molybdenum ditelluride in P-6m2, #187; SCAN0; calculated maximum bandgap in the neighbourhood of the Fermi energy: 2.080 eV; calculated ε(lowest unoccupied) − ε(highest occupied): 2.080 eV [expt.: MoTe2 (2H, P63/mmc): band gap 0.88 eV (300 K, infrared measurement at ambient conditions)]
SrHgGeSe4 in Ama2, #40, substitutional Cl on the Se site (Cl_Se) (site 1 of 3), 1 in 16; HSE06 hybrid DFT; calculated maximum bandgap in the neighbourhood of the Fermi energy: 1.494 eV; calculated ε(lowest unoccupied) − ε(highest occupied): 0.000 eV [expt.: undoped SrHgGeSe4 (Ama2): optical gap 2.42 eV (at an unstated temperature)]
Ba3Al2Sn2, (100) film, about 11 Å thick; r2SCAN meta-GGA; electronic DOS in a window of about ±0.2 eV centered on the Fermi energy: 1.021 states/eV per atom
monoclinic ZrO2 in P21/c; r²SCAN+D3(BJ); calculated maximum bandgap in the neighbourhood of the Fermi energy: 4.168 eV; calculated ε(lowest unoccupied) − ε(highest occupied): 4.168 eV [expt.: band gap 5.5 eV]
Sc4SbTeS3 in Cm, #8; PET-OMat-S (machine-learned potential); formation energy from the elements: -1.53 eV per atom
V2MoRu3 in P4/mmm, #123, neutral vacancy on the Mo sublattice (v_Mo), 24-atom cell; r2SCAN meta-GGA; average outward movement of the atoms coordinating the defect site: -0.059 Å; maximum host-atom displacement: 0.240 Å
V6RhSi in Pm-3, #200; GGA-PBEsol; electronic DOS in a window of about ±0.4 eV centered on the Fermi energy: 1.132 states/eV per atom
delafossite copper gallium oxide in R-3m, #166, (10-10)-oriented surface, 5.1 Å film; GGA-PBEsol (remark: doubtful); work function: 5.19 eV
MgLa7 in Fm-3m, #225, neutral vacancy on the La sublattice (V_La) (next to 10 La and 2 Mg), 32-atom cell; r2SCAN meta-GGA; average outward movement of the atoms coordinating the defect site: -0.069 Å; maximum host-atom displacement: 0.106 Å
La14InAl in P4/mmm, #123, neutral native Al interstitial (Al_i), 32-atom cell; HSE06 hybrid DFT; electronic DOS in a window of about ±0.4 eV centered on the Fermi energy: 1.045 states/eV per atom
OsHCl6 in C2/m, #12; mBEEF; magnetization M: 0.38 μB per atom
TaNb2Cd2 in I4/mmm; r2SCAN meta-GGA; electronic DOS in a window of about ±0.4 eV centered on the Fermi energy: 0.605 states/eV per atom; mixing energy relative to Ta3Cd2 and Nb3Cd2 in the I4/mmm structure: -4.106 meV per atom